{"formula": "GeO (germanous oxide)", "sg": "P2_12_12_1", "case": "(010)-oriented surface", "xc": "r²SCAN", "γ_surf [J/m2]": 0.3}
{"formula": "LiRu2B2", "sg": "P4/mbm", "xc": "r²SCAN", "mass per unit volume [g cm⁻³]": 8.01, "energy above the convex hull of competing phases [meV atom⁻¹]": -75, "E_coh per atom [eV/atom]": 5.67, "density of states at the Fermi level [per eV per atom]": 0.41}
{"formula": "Nb5Mo", "sg": "C2/m", "case": "(31-2)-oriented surface", "xc": "r²SCAN", "E_vac − EF [eV]": 4.0}
{"formula": "GaZr31N32", "sg": "Pm-3m", "xc": "r²SCAN", "B0 [GPa]": 260}
{"formula": "NASICON-type CsHf2(PO4)3", "xc": "r²SCAN", "shear modulus μ [GPa]": 58, "Young's modulus (Y) [GPa]": 149}
{"formula": "KSr2Si4O10F", "sg": "P-1", "xc": "an estimate of Ce³⁺'s light (PBEsol ΔSCF and a learned potential's force constants)", "estimated ΔE_Stokes(Ce³⁺) [eV]": 0.29, "estimated FWHM of each of the two Ce³⁺ emission bands at room temperature [meV]": 213}
{"formula": "CaCd11Zn4Se16", "sg": "I-42m", "xc": "r2SCAN+rVV10", "calculated electronic band gap [eV]": 1.3}
{"formula": "ErMn2Si2", "sg": "I4/mmm", "xc": "r²SCAN", "remark": "4f moments left out", "largest local moment [Bohr magnetons]": 2.36, "saturation magnetisation μ_0M_s [T]": 0.00, "absolute spin polarisation at the Fermi level [%]": 0.00, "energy gain of the FM state over the most stable alternative spin configuration [meV per magnetic atom]": -30, "experiment": "ordered moment 8.9 μB (for Er, 1.8 K, neutron powder diffraction)"}
{"formula": "BiPt2O4", "sg": "P-1", "xc": "r²SCAN", "shear modulus μ [GPa]": 53, "Young's modulus (Y) [GPa]": 139}
{"formula": "Nd8MnCr7O24", "sg": "P-1", "xc": "r2SCAN+U", "shear modulus μ [GPa]": 80, "Young's modulus (Y) [GPa]": 211}
{"formula": "HfZrC", "sg": "C2/m", "case": "(100)-oriented surface", "xc": "r²SCAN", "E_vac − EF [eV]": 4.5}
{"formula": "HfZrZn2", "sg": "Fm-3m", "case": "(110)-oriented surface", "xc": "r²SCAN", "non-dissociative H2O adsorption energy with the r2SCAN functional [eV]": -1.07}
{"formula": "HfPdGa2", "sg": "Pnma", "case": "(013)-oriented surface", "xc": "r²SCAN", "γ_surf [J/m2]": 1.7}
{"formula": "AgAlO2 (silver aluminium oxide)", "sg": "Pna2_1", "xc": "r2SCAN+rVV10", "V/N [Å^3/atom]": 13, "experiment": "volume 12.73 Å³/atom (diffraction)"}
{"formula": "YTa3N6", "sg": "P2_1/m", "case": "C(i) defect", "xc": "r2SCAN, against HSE06's band edges", "ionization energy of the deepest defect level, measured from the nearer band edge [eV]": 0.33}
{"formula": "hexagonal perovskite Ba3NiIr2O9", "case": "(10-10)-oriented surface", "xc": "r²SCAN", "meta-GGA (r2SCAN) adsorption energy for *H [eV]": -1.308, "CO adsorption energy (r2SCAN) [eV]": -1.07, "r2SCAN adsorption energy of H relative to that of CO [eV]": -0.24}
{"formula": "ErV2Al20", "sg": "Fd-3m", "xc": "r2SCAN, from the Fermi surface", "mean free-carrier plasma frequency ωpl [eV]": 2.70}
{"formula": "Zr2CdC", "sg": "P63/mmc", "case": "(0001) surface", "xc": "r²SCAN", "meta-GGA (r2SCAN) adsorption energy for *F [eV]": -3.33}
{"formula": "Hf4BN2", "sg": "R-3m", "case": "(10-17)-oriented surface", "xc": "PBEsol", "E_vac − EF [eV]": 4.0}
{"formula": "LaAuI", "sg": "P-3m1", "xc": "r2SCAN+rVV10", "formation energy per atom [eV/atom]": -1.2}
{"formula": "Na2IrO3", "sg": "C2/m", "case": "(001) surface", "xc": "r²SCAN", "γ_surf [J/m2]": 1.1}
{"formula": "GdSiBr", "sg": "P-3m1", "xc": "r2SCAN+rVV10", "shear modulus μ [GPa]": 16, "Young's modulus (Y) [GPa]": 41}
{"formula": "Ba7Ti6O19", "sg": "C2/m", "xc": "r²SCAN", "mass per unit volume [g cm⁻³]": 5.58, "energy above the convex hull of competing phases [meV atom⁻¹]": 35, "E_coh per atom [eV/atom]": 6.36}
{"formula": "CuSbS", "sg": "Pnma", "case": "(011)-oriented surface", "xc": "r²SCAN", "E_vac − EF [eV]": 4.8}